Calculated properties

According to r2SCAN+rVV10, an atomically thin sheet of BiSiTe₃ has a computed widest gap near the Fermi level of 1.669 eV and a computed gap between filled and empty levels of 1.669 eV.
At the LDA level, Al₂GeMgN₄ [Pm, no. 6] shows a computed widest gap near the Fermi level of 2.271 eV and a computed gap between filled and empty levels of 2.271 eV.
According to HSE06, niobium substituting for zirconium in cubic barium zirconium oxide [Pm3̄m, no. 221] (1 out of 8) has a computed widest gap near the Fermi level of 3.999 eV and a computed gap between filled and empty levels of 0.000 eV. Measurements on BaZrO3 (Pm-3m) find an optical gap of 4.76 eV (assuming an indirect gap, at an unstated temperature, from a Tauc plot of transmission, on a single crystal).
According to HSE06, scandium substituting for lead (site 2 of 2) in LiO₆Pb₂Tl [R3, no. 146] (1 out of 8) has a computed widest gap near the Fermi level of 0.788 eV, a computed gap between filled and empty levels of 0.364 eV, a net spin moment of the cell of 1 μB and a largest spin moment on one atom of 0.223 μB.
According to HSE06, In2GaPAs2 [P1] has a computed widest gap near the Fermi level of 0.917 eV and a computed gap between filled and empty levels of 0.917 eV.
At the r2SCAN level, selenium substituting for oxygen in α-quartz silicon(IV) oxide (1 out of 18) shows a computed widest gap near the Fermi level of 4.748 eV and a computed gap between filled and empty levels of 4.748 eV. Experimentally, undoped SiO2 (quartz, P3121) has a band gap of 9.0 eV (approximate).
According to r2SCAN+rVV10, a neutral native oxygen interstitial in lithium manganese dioxide (LiMnO₂) [Fddd, no. 70] (32-atom supercell) has a computed widest gap near the Fermi level of 1.495 eV and a computed gap between filled and empty levels of 1.495 eV.
According to evGW@r2SCAN, a neutral native barium interstitial in Ba₄O₆Pt [R3̄c, no. 167] (44-atom supercell) has a computed widest gap near the Fermi level of 2.839 eV and a computed gap between filled and empty levels of 2.839 eV.
According to DD-r2SCANH, gold substituting for copper in CuC₄NH₃I [P1̄, no. 2] (1 out of 4) has a computed widest gap near the Fermi level of 2.430 eV and a computed gap between filled and empty levels of 2.430 eV. Measurements on undoped CuC4NH3I (P-1) find an optical gap of 2.28 eV (powder, diffuse reflectance).
At the HSE06 level, nitrogen substituting for oxygen (site 3 of 3) in BaI₂O₆ [C2/c, no. 15] (1 out of 24) shows a computed widest gap near the Fermi level of 2.496 eV, a computed gap between filled and empty levels of 2.496 eV, a net spin moment of the cell of 1 μB and a largest spin moment on one atom of 0.688 μB.
At the rSCAN level, AgO₅PZr [C2/c, no. 15] shows a computed widest gap near the Fermi level of 3.414 eV and a computed gap between filled and empty levels of 3.414 eV.
According to OFR2, germanium substituting for sulfur (site 1 of 3) in monoclinic digallium trisulfide (1 out of 24) has a computed widest gap near the Fermi level of 0.953 eV and a computed gap between filled and empty levels of 0.630 eV. In the lab, undoped Ga2S3 (monoclinic, Cc) shows a band gap of 3.05 eV (single crystal, 300 K, thermoreflectance).
According to r2SCAN+D4, GaInSe₃TeZn [P1, no. 1] has a computed widest gap near the Fermi level of 1.533 eV and a computed gap between filled and empty levels of 1.533 eV.
At the r2SCAN level, indium substituting for cadmium (site 1 of 2) in Cd₃MgTe₄ [I4̄2m, no. 121] (1 out of 12) shows a computed widest gap near the Fermi level of 1.189 eV and a computed gap between filled and empty levels of 0.000 eV.
At the HSE06 level, Mn₂Na₃O₆Sb [C2/m, no. 12] shows a computed widest gap near the Fermi level of 2.751 eV, a computed gap between filled and empty levels of 2.751 eV and a largest spin moment on one atom of 4.438 μB.
According to LDA, a neutral native gallium interstitial in Al₅GaIn₂N₈ [Cm, no. 8] (32-atom supercell) (remark: doubtful) has a computed widest gap near the Fermi level of 0.727 eV.
According to MS0, phosphorus substituting for oxygen (site 1 of 2) in La₃O₆Y [R3̄, no. 148] (1 out of 24) has a computed widest gap near the Fermi level of 2.079 eV and a computed gap between filled and empty levels of 1.060 eV.
At the HSE06 level, a neutral native oxygen interstitial in CsIrO₄Rb₂ [I4̄m2, no. 119] (32-atom supercell) shows a computed widest gap near the Fermi level of 1.735 eV, a computed gap between filled and empty levels of 1.735 eV, a net spin moment of the cell of 8 μB and a largest spin moment on one atom of 0.967 μB.
According to TASK, a neutral Sn-on-Tl antisite in TlSnCl3 [R3c] (30-atom cell) (remark: doubtful) has a computed widest gap near the Fermi level of 1.646 eV.
According to PBEsol, V substituting for Ni in NiTa2O6 [P42/mnm] (1 in 4) (remark: doubtful: the moment doesn't fit the electron count, so bands are partly filled on this k-mesh) has a computed widest gap near the Fermi level of 0.491 eV and a computed gap between filled and empty levels of 0.000 eV.
At the PBEsol level, an atomically thin sheet of SSe₇Sn₄ shows a computed widest gap near the Fermi level of 0.730 eV and a computed gap between filled and empty levels of 0.730 eV.
At the HSE06 level, sulfur substituting for arsenic in As₂Cs₂In₂O [C2/m, no. 12] (1 out of 8) shows a computed widest gap near the Fermi level of 1.383 eV and a computed gap between filled and empty levels of 0.000 eV.
According to r2SCAN, the neutral oxygen vacancy (2-fold site) in aluminum(III) oxide (Al₂O₃) [Cm, no. 8] (30-atom supercell) has a computed widest gap near the Fermi level of 4.185 eV and a computed gap between filled and empty levels of 4.185 eV. When undoped Al2O3 (α, R-3c) is measured, the band gap is 8.8 eV (direct).
According to TM, mercury monoxide (HgO) [P3₂21, no. 154] has a computed widest gap near the Fermi level of 1.400 eV and a computed gap between filled and empty levels of 1.400 eV. Experiment gives HgO (Pnma) a band gap of 1.9 eV (powder).